Simulation summary

SnSi2 (space group I-4m2) (+2% biaxial strain in the (001) plane) was studied in GW (G₀W₀@r2SCAN), where its calculated Eg (direct) equals 0.691 eV.
the Li-Sc-Au-Al compound LiScAuAl (space group F4̄3m) was studied in r2SCAN, where its calculated Eg (direct) equals 1.271 eV.
Within GLLB-SC, AlSiP (space group P3m1) (uniaxial [0001] strain of -4.5%) is found to have a calculated Eg (direct) of 2.132 eV.
rhombohedral BiFeO₃ (-3% (0001) biaxial strain, out-of-plane dimension fixed) was studied in r2SCAN, where its calculated Eg (direct) equals 1.874 eV.
Within MS1, KAu3S2 (space group P-3m1) is found to have a calculated Eg (direct) of 1.724 eV.
the silver copper gallium oxide AgCuGa₂O₄ (space group P6̄m2) ((0001)-plane biaxial strain: -2.4%) was studied in TASK (remark: doubtful: the differences between the cells may be largely numerical noise or rounding), where its calculated Eg (direct) equals 1.914 eV.
Within r2SCAN, ordered GeS₀.₅Se₁.₅ (space group Pm) (remark: doubtful: the gap is so narrow that the bands may be crossed or inverted) is found to have a calculated Eg (direct) of 0.275 eV.
PoGa2Se4 (space group I4/m) was studied in DD-RSH-CAM, where its calculated Eg (direct) equals 2.633 eV.
Within PBEsol, ordered ZnS₀.₈Te₀.₂ (space group I4̄m2) is found to have a calculated Eg (direct) of 1.152 eV.
Within r2SCAN, ordered In₀.₇₅Al₀.₂₅As₀.₅Sb₀.₅ (space group Cmm2) (uniaxial [010] strain of -1%) is found to have a calculated Eg (direct) of 0.336 eV.
Within HSE06, B₇NP₆ (space group R3) (at the lattice parameters of B₇NAs₆) is found to have a calculated Eg (direct) of 3.459 eV.
Within HSE06+D3(BJ), BiP₃O₄F₄ (space group P1) is found to have a calculated Eg (direct) of 4.495 eV, a mh* (harmonic average over directions) of 1.826 m_e, an arithmetic mean of the Voigt and Reuss shear moduli of 11.90 GPa, a polycrystalline Young's modulus (Hill) of 29.49 GPa and a Poisson's ratio (Voigt–Reuss–Hill average) of 0.239.
ordered BaMg₀.₅Cd₀.₅ZnSe₃ (space group C2/m) was studied in LDA, where its calculated Eg (direct) equals 1.943 eV.
Within PBEsol+D3+SOC, MgZnSe2 (space group P3m1) (-3% uniaxial strain along [0001], other dimensions held) is found to have a calculated Eg (direct) of 1.450 eV.
chalcopyrite MgSiP₂ (at a pressure of 1 GPa) was studied in PBEsol+D3(BJ), where its calculated Eg (direct) equals 0.955 eV. Experimentally, MgSiP2 (chalcopyrite, I-42d) at ambient pressure has a band gap of 2.03 eV.
Within HSE06, ordered Ga₀.₇₅Al₀.₂₅N (space group Amm2) (uniaxial [001] strain of +3%) is found to have a calculated Eg (direct) of 3.371 eV. In experiments on Ga0.75Al0.25N (alloy, P63mc), the band gap is 3.95 eV (film, 106 nm, 300 K, spectroscopic ellipsometry).